Calculated properties

We ran PBE0 on Mo$_{2}$S$_{2}$SeTe (space group P3m1, No. 156) (biaxially strained by +1% in the (0001) plane) and found that its calculated smallest direct gap is 2.152 eV. We ran SevenNet-l3i5 (machine-learned potential) on HfZr$_{2}$TaMo$_{2}$ (space group Imm2, No. 44) and found that its formation energy is 0.10 eV per atom. When NbReSe$_{2}$Te$_{2}$ (space group P$\bar{6}$m2, No. 187) (under an applied pressure of 3 GPa) is calculated with PBE+D3(BJ), the density of states within about 0.2 eV of the Fermi level is 0.939 states/eV per atom. We ran AM05 on Zr3N2O3 (space group Cmc21) (-1.5% biaxial strain in the (001) plane) and found that its hole mass (harmonic mean over directions) is 1.671 m_e. We ran CHGNet 0.3.0 (machine-learned potential) on Zr3Mn8Si (space group P3m1) (-1.2% uniaxial strain along [0001]) and found that its energy relative to the unstrained cell is 0.699 meV/atom and its uniaxial stress, positive in tension is -1.406 GPa. We ran WC on LaTiO$_{2}$S (space group P4/mmm, No. 123) and found that its density of states within about 0.2 eV of the Fermi level is 0.385 states/eV per atom. In the lab, GdCu5 (P6/mmm) shows a = 5.01, c = 4.12 Å (diffraction). We ran GGA-PBEsol on GdCu5 (space group P6/mmm) and found that its lattice constant a is 4.988 Å, its lattice constant c is 4.023 Å, its density is 9.100 g/cm³, its mean distance to the nearest neighbour is 2.541 Å, its shortest distance from Cu to its first shell of neighbours is 2.474 Å and its longest distance from Cu to its first shell of neighbours is 2.494 Å. Experiment gives NbS2 (3-layer polytype, R3m) at ambient pressure a highest zone-centre phonon of 450 cm⁻¹ (Raman spectroscopy). We ran PBE+D3(BJ) on 2H-niobium disulfide (under an applied pressure of 2 GPa) (remark: without LO-TO splitting) and found that its highest zone-center phonon is 407 cm⁻¹. We ran GGA-PBEsol on strontium lanthanum gallate (space group I4mm, No. 107) (uniaxial strain ε = +1% along [110]) and found that its hole mass (harmonic mean over directions) is 2.277 m_e, its energy relative to the unstrained cell is 0.664 meV/atom and its uniaxial stress, positive in tension is 1.782 GPa. When wurtzite tin carbide is calculated with GGA-PBEsol, the volume is 15.9 Å³ per atom. We ran PBE+D3(BJ) on Mo2SeTe3 (space group P3m1) (+1% uniaxial strain along [11-20]) and found that its lattice constant a is 3.444 Å, its lattice constant c is 13.43 Å, its density is 7.823 g/cm³, its mean distance to the nearest neighbour is 2.654 Å, its shortest distance from Te to its first shell of neighbours is 2.703 Å and its longest distance from Te to its first shell of neighbours is 2.722 Å. When Zn$_{6}$S$_{2}$Se$_{3}$Te (space group P3m1, No. 156) (shear strain of +3% between the [0001] and [1$\bar{1}$00] directions) is calculated with GGA-PBEsol, the mean distance to the nearest neighbour is 2.392 Å, the shortest distance from Zn to its first shell of neighbours is 2.304 Å and the longest distance from Zn to its first shell of neighbours is 2.616 Å. Measurements on ZnN2H4Te (P21) find a volume of 13.15 Å³/atom (293 K, diffraction). We ran r²SCAN on ZnN$_{2}$H$_{4}$Te (space group P2$_{1}$, No. 4) and found that its volume is 13.3 Å³ per atom. We ran PET-OMat-S (machine-learned potential) on Al3PAs2 (space group Cmc21) (+1.5% uniaxial strain along [010]) and found that its energy relative to the unstrained cell is 1.713 meV/atom and its uniaxial stress, positive in tension is 1.643 GPa. We ran GGA-PBEsol on Nb2Mo5 (space group Fmmm) (-1% uniaxial strain along [100]) and found that its density of states within about 0.2 eV of the Fermi level is 0.531 states/eV per atom, its energy relative to the unstrained cell is 1.926 meV/atom and its uniaxial stress, positive in tension is -3.680 GPa. When BaPbHf$_{2}$O$_{6}$ (space group P4/mmm, No. 123) (-4.5% equibiaxial strain in (001), other strain components zero) is calculated with GGA-PBE, the calculated band gap is 3.56 eV. When TaSe2 (P63/mmc) is measured, the volume is 21.58 Å³/atom (diffraction). When tantalum diselenide (space group R$\bar{3}$m, No. 166) is calculated with PBE+D3(BJ), the volume is 21.5 Å³ per atom. When MoSi$_{3}$C$_{4}$ (space group Cm, No. 8) is calculated with GGA-PBE (remark: doubtful: the average over energy may be far from the value at the Fermi level itself, and can even change the other way), the density of states within about 0.4 eV of the Fermi level is 0.233 states/eV per atom. We ran PET-OMat-S (machine-learned potential) on Hg$_{2}$Cd$_{2}$S$_{3}$Se (space group P3m1, No. 156) and found that its bulk modulus is 49 GPa. When TaOS (space group Cmmm, No. 65) is calculated with LAK, the calculated band gap is 0.00 eV. When TaZr$_{2}$N$_{3}$ (space group I4/mmm, No. 139) is calculated with WC, the density of states within about 0.2 eV of the Fermi level is 0.349 states/eV per atom. When W$_{2}$Mo (space group P$\bar{3}$m1, No. 164) is calculated with PET-MAD-S 1.6 (machine-learned potential), the lowest optical phonon at the zone centre (negative if imaginary) is 159.3 cm⁻¹. Experiment gives unstrained BaCu2SnSe4 (orthorhombic, Ama2) a band gap of 1.72 eV. We ran GGA-PBE on CBTSe (space group Ama2, No. 40) (biaxially strained by -1.6% in the (100) plane) and found that its calculated smallest direct gap is 0.432 eV. We ran PBE+D3(BJ) on ZrSnO$_{4}$ (space group P$\bar{3}$m1, No. 164) (remark: doubtful) and found that its calculated band gap is 2.32 eV. When a free-standing 2D crystal of Bi$_{3}$SbSe$_{6}$ is calculated with GGA-PBEsol, the mean distance to the nearest neighbour is 2.842 Å, the height between the outermost atoms is 6.967 Å, the lattice constant a is 4.077 Å, the lattice constant b is 7.075 Å and the mean distance from the Se site to its first shell of neighbours is 2.931 Å. When CaBi$_{2}$Pb (space group P4/mmm, No. 123) is calculated with GGA-PBEsol, the density of states within about 0.2 eV of the Fermi level is 0.597 states/eV per atom, the shear modulus (Hill average) is 11.03 GPa, the Young's modulus (Hill average) is 30.71 GPa, the elastic constant C11 is 57.74 GPa, the elastic constant C12 is 40.94 GPa and the elastic constant C13 is 42.62 GPa. When ScHF (space group F$\bar{4}$3m, No. 216) is calculated with GGA-PBE (remark: without LO-TO splitting), the highest zone-center phonon is 966 cm⁻¹. We ran r²SCAN on NbTi$_{2}$W$_{3}$N$_{6}$ (space group P3m1, No. 156) (under an applied pressure of 5 GPa) and found that its volume is 9.9 Å³ per atom. When InCuO (space group C2/c, No. 15) is calculated with r²SCAN, the lattice constant a is 6.908 Å, the lattice constant b is 6.426 Å, the lattice constant c is 10.11 Å, the density is 5.945 g/cm³, the mean distance to the nearest neighbour is 2.003 Å and the β of the conventional cell is 104.7 °. We ran PET-OMAD-S (machine-learned potential) on TiSi$_{2}$N$_{4}$ (space group Cc, No. 9) and found that its volume is 10.3 Å³ per atom. In experiments on unstrained Gd2O2Se (P-3m1), the volume is 17.81 Å³/atom (diffraction). When gadolinium oxyselenide (space group P$\bar{3}$m1, No. 164) (uniaxial strain ε = -3.6% along [0001]) is calculated with GGA-PBE, the volume is 18.0 Å³ per atom. We ran GFN1-xTB (tight binding) on NbMoS$_{3}$Se (space group P3m1, No. 156) (uniaxial strain ε = +0.5% along [1$\bar{1}$00]) and found that its volume is 17.4 Å³ per atom.